At the PBEsol, Reuss's bound at 300 K level, Zr₅AlSb₃ [P6₃/mcm, #193] shows a PBEsol Reuss bulk modulus KR at room temperature of 117.5 GPa.
At the r2SCAN+rVV10 level, orthorhombic SiP₂ [Pnma, #62] shows a volume of 21 Å3/atom. Experiment gives SiP2 (Pa-3) a volume of 15.36 Å³/atom (diffraction).
At the r²SCAN level, Y₂BeB₃ [Pmm2, #25] shows a theoretical band gap of 0.0 eV.
At the r2SCAN+rVV10 level, Ge₂N₃H [Cmc2₁, #36] shows a net magnetization of 0.0 μ_B/atom.